DFT results

Q: What does DFT (r2SCAN) give for InSnPN4 [I-4]?
A: The formation energy is -0.24 eV/atom.

Q: What does r2SCAN+U give for TlNiCl3 [P63/mmc]?
A: The theoretical least direct gap is 3.32 eV.

Q: What does HSE06+D3 give for CaMgP₂Se₆ [R3]?
A: The theoretical least direct gap is 3.08 eV and the density is 4.17 g/cm³.

Task: estimate the r2SCAN+U result for Cs₂LiCrF₆ [Fm3̄m] (remark: the magnetic order is undecided).
Answer: magnetic moment 0.30 μB/atom

Q: What does HSE06+D3 give for silicon disulfide [Pna2₁]?
A: The theoretical band gap is 4.09 eV.

Task: estimate the r2SCAN+rVV10 result for LiGeBO₄ [I4̄].
Answer: shear modulus 63 GPa and Young's modulus 157 GPa

Task: estimate the hybrid DFT (HSE06) result for strontium cyanamide [I4/mcm].
Answer: theoretical least direct gap 4.47 eV, density 3.78 g/cm³ and energy above competing phases 63 meV/atom

Task: estimate the PBEsol, at 300 K with vibrations result for CaYO₂(NO₂) [Cmm2].
Answer: volume at 300 K with vibrations by PBEsol 14.76 Å³ per atom

Q: What does hybrid DFT (HSE06) give for SiPH₆I [Cm]?
A: The theoretical band gap is 5.36 eV.

Task: estimate the r2SCAN+rVV10 result for TiNbC [P3m1].
Answer: magnetic moment 0.22 μB/atom

Task: estimate the r2SCAN+rVV10 result for Na₄Ag₃Cl₇ [I4/mmm].
Answer: magnetic moment 0.00 μB/atom

Task: estimate the r2SCAN+U result for CsFeO₂ [Cmce].
Answer: largest atomic moment 3.64 μB, magnetisation 0.00 T and lead of parallel spins over the best other order -242.1 meV per magnetic atom
Experimentally, CsFeO2 (Pbca) has an ordered moment of 3.9 μB (for Fe, neutron powder diffraction).